Computed values

Experimentally, LiBeAs (P4/nmm) has a volume of 14.57 Å³/atom (diffraction). According to DFT-r2SCAN, LiBeAs in R3m has a volume of 14 Å³/atom.
According to r²SCAN+rVV10, Ag2MnSe2 in P-3m1, no. 164 has a theoretical band gap of 0.0 eV.
In the lab, Na2SnTeO6 (P21/c) shows a volume of 11.35 Å³/atom (diffraction). According to the RPA on the volume (on PBEsol's orbitals), Na2SnTeO6 in P21/c, no. 14 has a volume by the RPA of 11.39 Å³ per atom.
At the r²SCAN+rVV10 level, CsTc3Te6 in P-1, no. 2 shows a volume of 33 Å³/atom.